First-principles data

With TPSSh, we obtain for ordered Mg$_{0.5}$Zn$_{0.5}$O [#141] (7.5 GPa) a calculated band gap of 3.15 eV. As measured, Mg0.5Zn0.5O (alloy) has a band gap of 4.5 eV (film, metastable solid solution).
With HSE06, we obtain for InAgCu$_{2}$Sn$_{8}$ [#139] a calculated band gap of 0.00 eV.
Calculations on MgH$_{4}$O$_{2}$Br$_{2}$ [#12] with r²SCAN yield a calculated band gap of 5.10 eV.
Calculations on monoclinic Ga$_{2}$Se$_{3}$ (+1.6% (001) biaxial strain) with r²SCAN yield a calculated band gap of 1.57 eV. In the lab, unstrained Ga2Se3 (β, Cc) shows a band gap of 1.96 eV (300 K, indirect, electroabsorption).
With MGGAC, we obtain for BiSe [#225] a calculated band gap of 0.00 eV.
Calculations on fct FePt ([100] axis strained uniaxially by +3%) with optB88-vdW yield a calculated band gap of 0.00 eV.
Calculations on Y$_{2}$CoCuC [#123] (constrained to the Y$_{2}$CoPdC lattice) with rSCAN yield a calculated band gap of 0.00 eV.
With CAM-B3LYP, we obtain for Hg₄SSeTe₃Zn [Cm, monoclinic] a calculated band gap of 2.22 eV.
Calculations on ScAgSSe [#8] (-2% (010) biaxial strain) with HSE06 yield a calculated band gap of 1.64 eV.
Calculations on CaSnF$_{6}$ [#149] (16 GPa) with optB88-vdW yield a calculated band gap of 6.03 eV.
Calculations on TaAl5 [P4/mmm] with HSEsol+SOC yield a calculated band gap of 0.00 eV.
Calculations on SnSb$_{4}$Te$_{7}$ [#164] with HSE06 yield a calculated band gap of 0.40 eV.
Calculations on B2 PdCu [Pm-3m] (-1.5% biaxial strain in the (111) plane, other dimensions held) with HSE06 yield a calculated band gap of 0.00 eV. As measured, unstrained PdCu (Pm-3m) has a band gap of 0 eV (metallic, no gap).
With HSEsol, we obtain for PtPd$_{2}$Cu [#123] a calculated band gap of 0.00 eV.
Calculations on BaFeCoP2 [I-4m2] with LDA yield a calculated band gap of 0.00 eV.
With HSE06, we obtain for Sr$_{2}$ZnCd$_{3}$Ge$_{2}$Si$_{2}$ [#5] a calculated band gap of 0.00 eV.
With GW (G₀W₀@r2SCAN), we obtain for MgBeCd$_{4}$Se$_{2}$Te$_{4}$ [#5] a calculated band gap of 2.09 eV.
With HSE06, we obtain for ordered Al$_{0.75}$Ga$_{0.25}$P [#38] a calculated band gap of 2.01 eV.
With PBEsol, we obtain for In$_{3}$Ga$_{4}$P$_{6}$As [#160] (constrained to the In$_{3}$Al$_{4}$P$_{6}$As lattice) a calculated band gap of 0.63 eV.
Calculations on beta-PbO [Pbcm] (+1% biaxial strain in the (100) plane, other dimensions held) with HSE06 yield a calculated band gap of 2.97 eV. Experiment gives unstrained PbO (β-PbO massicot, orthorhombic, Pbcm) a band gap of 2.7 eV.
With TM, we obtain for Be3Zn2Se2Te3 [R3m] a calculated band gap of 1.32 eV.
Calculations on LuScIn2 [P4/mmm] with optB86b-vdW yield a calculated band gap of 0.00 eV.
Calculations on V2N [Pnnm] with HSE06 yield a calculated band gap of 0.00 eV.
Calculations on SrCu$_{2}$O$_{2}$ [#141] ([110] axis strained uniaxially by -1.6%) with optB86b-vdW yield a calculated band gap of 1.80 eV. In experiments on SrCu2O2 (I41/amd), the band gap is 3.2 eV (p-type).
With r2SCAN+D3(BJ), we obtain for Se [P3121] (+1.5% shear strain between [11-20] and [0001]) a calculated band gap of 1.06 eV. Experimentally, unstrained Se (hexagonal selenium, P3121) has a band gap of 1.8 eV (quoted experimental value).
Calculations on SbO2At [Cmcm] with HSE12s yield a calculated band gap of 0.00 eV.
Calculations on FeCo$_{2}$NiN [#123] with rVV10 yield a calculated band gap of 0.00 eV.
With HSE06, we obtain for WMoSi$_{2}$C$_{4}$ [#156] ([0001] axis strained uniaxially by -1%) a calculated band gap of 0.00 eV.
Calculations on TiSi$_{4}$C$_{5}$ [#156] with HSE06 yield a calculated band gap of 1.68 eV.
Calculations on wurtzite MgSe [#186] (+1% (0001) biaxial strain) with HSE06 yield a calculated band gap of 3.52 eV. Measurements on unstrained MgSe (zinc blende, F-43m) find a band gap of 4.05 eV (300 K).
With HSE06, we obtain for InAl$_{3}$N$_{3}$P [#6] (-0.75% (001) biaxial strain) a calculated band gap of 0.72 eV.
With HSEsol, we obtain for TaNi2 [Cmmm] a calculated band gap of 0.00 eV.